DFT results

Ba2 O4 Si1 [P21/m], (010) surface plane, 14.2 Å thin film by DFT-HSE06 -> γ_surf 0.56 J/m²
Ag1 As1 Cu1 O4 [I-4], Pt replacing Ag, 1 in every 4 substituted by DFT-PBEsol (remark: doubtful) -> ΔE_sub 0.92 eV
Ag1 Sb1 Se1 [Pnma] by DFT-PBEsol -> V/N 28.5 Å³ per atom
Nb1 Ni2 Si2 Ta1 [Pmn21] by DFT-PBEsol -> formation energy per atom -0.78 eV/atom
Ga1 In1 Te1 [P3m1], (11-20) surface plane, 4.2 Å thin film by DFT-HSE06 (remark: doubtful: it includes the strain energy of another functional's geometry) -> γ_surf 0.24 J/m²
Mo3 S6 Se2 Ta1 [P-6m2], Cl replacing S (site 3 of 3), 1 in every 18 substituted by r2SCAN+SOC (remark: doubtful: it includes the strain energy of another functional's geometry) -> ΔE_sub 0.96 eV
Al2 Ba1 S4 [I422], (100) surface plane, 11.5 Å thin film by r2SCAN+D4 -> γ_surf 0.35 J/m²
Nb1 S8 Ta2 W1 [P3m1], Se replacing S (site 4 of 8), 1 in every 32 substituted by r2SCAN+rVV10 -> ΔE_sub 0.49 eV
As2 Mg1 Sn2, slab cut parallel to the (11-20) plane, slab thickness of about 8 Å, indexed in the ordered cell, Sn atoms nearest the surface replaced with Pb by BEEF-vdW -> ionization energy 4.64 eV
V2Mo5 [C2/m], (001) surface, 6.8 Å film by DFT-HSE06 -> E_vac − E_F 3.69 eV
Ruddlesden-Popper Sr2TiO4 [I4/mmm], (100) surface, 9.7 Å film by DFT (LDA) -> computed lowest direct bandgap 2.150 eV
powellite (CaMoO4), (001) surface plane, 11.3 Å thin film by DFT-HSE06 -> computed VBM–CBM gap 4.79 eV; vs expt.: bulk CaMoO4 (I41/a): band gap = 4.76 eV (single crystal, optical absorption edge)
Cl2 Hg1 O2 Sn2 [C2/m] by DFT-PBEsol -> polycrystalline shear modulus in the Voigt-Reuss-Hill approximation 11.79 GPa, Young's modulus (Voigt–Reuss–Hill average) 30.68 GPa, Γ-point frequency of the computational cell's topmost phonon branch 490.4 cm^-1, Poisson's ratio (Voigt–Reuss–Hill average) 0.301, longitudinal sound velocity v_l (polycrystalline) 2.615 km s⁻¹, isotropic aggregate V_S 1.395 km s⁻¹
SrAs2SeS3 [P1] by TM -> formation energy per atom -0.74 eV/atom
Al3 As1 Sb2 [P63mc], (10-10) surface plane, 7.3 Å thin film by DFT-r2SCAN -> EA 3.83 eV
Ag1 Rh2 Zn3 [P4/mmm] by SevenNet-0 (machine-learned potential) -> incompressibility 112 GPa
Cu3 Ge1 [P63/mmc], Ag replacing Cu, 1 in every 18 substituted by DFT-r2SCAN -> electronic DOS in a window of about ±0.4 eV centered on the Fermi energy 0.262 states/eV per atom
Ga1 La1 Pd4 [Cmmm], Zn replacing Ga, 1 in every 6 substituted by DFT-r2SCAN -> electronic DOS in a window of about ±0.4 eV centered on the Fermi energy 0.324 states/eV per atom
Al1 Ga1 N1 Sb1 [Cc], neutral missing Sb atom, 40-atom cell, chemical potentials of the pure elements by DFT-HSE06 (remark: doubtful: it includes the strain energy of another functional's geometry) -> defect formation enthalpy ΔH_f 2.40 eV
Rb2 Se2 Te1 [Cmc21], (110) surface plane, 19.0 Å thin film by DFT-PBEsol -> ionization energy 3.99 eV
Bi1 Ga1 Sn1 [I4mm] by DFT-PBEsol (remark: without LO-TO splitting) -> highest optical phonon frequency at Γ 119 cm^-1
cubic SrTiO3 [Pm-3m], Se replacing O, 1 in every 24 substituted by DFT (LDA) (remark: doubtful: it includes the strain energy of another functional's geometry) -> ΔE_sub 6.88 eV
I6 In2 Zr1 [R-3], 2D sheet, 4-layer stack by DFT (LDA) -> ionization energy 5.62 eV
MnAl3 [P42/mnm], (100) surface, 9.3 Å film by r2SCAN+rVV10 (remark: doubtful) -> E_vac − E_F 3.87 eV
As1 Ge5 La8 [I-4], neutral C interstitial, 28-atom cell, chemical potentials of the pure elements by DFT-r2SCAN -> defect formation enthalpy ΔH_f 1.32 eV
In3 La5 O1 [Fmmm], Ge replacing In (9-fold site), 1 in every 12 substituted by rev-vdW-DF2 (remark: doubtful: it includes the strain energy of another functional's geometry) -> ΔE_sub -0.67 eV
As2 Ca1 Ni2 Y1 [P-3m1], Na replacing Ca, 1 in every 4 substituted by DFT-r2SCAN -> ΔE_sub 1.78 eV
C4 Mo1 Nb1 Ti6 [R3m], Hf replacing Ti (site 1 of 2), 1 in every 12 substituted by DFT-HSE06 -> electronic DOS in a window of about ±0.4 eV centered on the Fermi energy 0.491 states/eV per atom
Ba1 Nb2 O6 [C2/m] by MACE-MPA-0 (machine-learned potential) -> V/N 16.4 Å³ per atom; vs expt.: Ba1 Nb2 O6 (P21/c): volume = 13.86 Å³/atom (diffraction)
LN-type ZnTiO3 by WC -> V/N 10.3 Å³ per atom
Sn2GeSi [P-3m1] by MACE-MPA-0 (machine-learned potential) -> incompressibility 50 GPa
Al16 Hf3 Ir2 Ti1 [I4mm] by DFT-HSE06 -> formation energy per atom -0.56 eV/atom